Calculated properties

Crystal	Symmetry	Case	measured	Theory	Remark	Result
Fe31Pd32Rh	I4/mmm, #139	-	-	r²SCAN	-	computed band gap 0.0 eV
Cu2BeSiTe4	I-42m	(102) surface	-	the study of adsorption in HSE06+D4 (starting from r2SCAN+rVV10's structures)	at this coverage	adsorption energy of O by HSE06+D4 0.42 eV
AsAu12Bi16La11	P1, #1	-	-	GGA-PBEsol	-	volume 27 Å³ per atom
MoO6Sb2	Fmm2, #42	-	MoO6Sb2 (P-1): volume = 14.05 Å³/atom (diffraction)	r2SCAN+rVV10	-	volume 14 Å³ per atom
FeGaSi	I4mm, #107	-	-	r²SCAN	-	mean energy of a set of vacancies 0.77 eV
B4Ca2Rh5	Fmmm, #69	-	-	r²SCAN	-	density 7.08 g/cm³; energy above competing phases 4 meV/atom; cohesive energy 5.80 eV/atom; states at Fermi level 0.38 per eV per atom
SrCa4O5	C2/m	-	-	r2SCAN+rVV10	-	bulk modulus 113 GPa
GeO6SrTe	P312, #149	-	-	r²SCAN	-	density 5.24 g/cm³; energy above competing phases -58 meV/atom; cohesive energy 4.75 eV/atom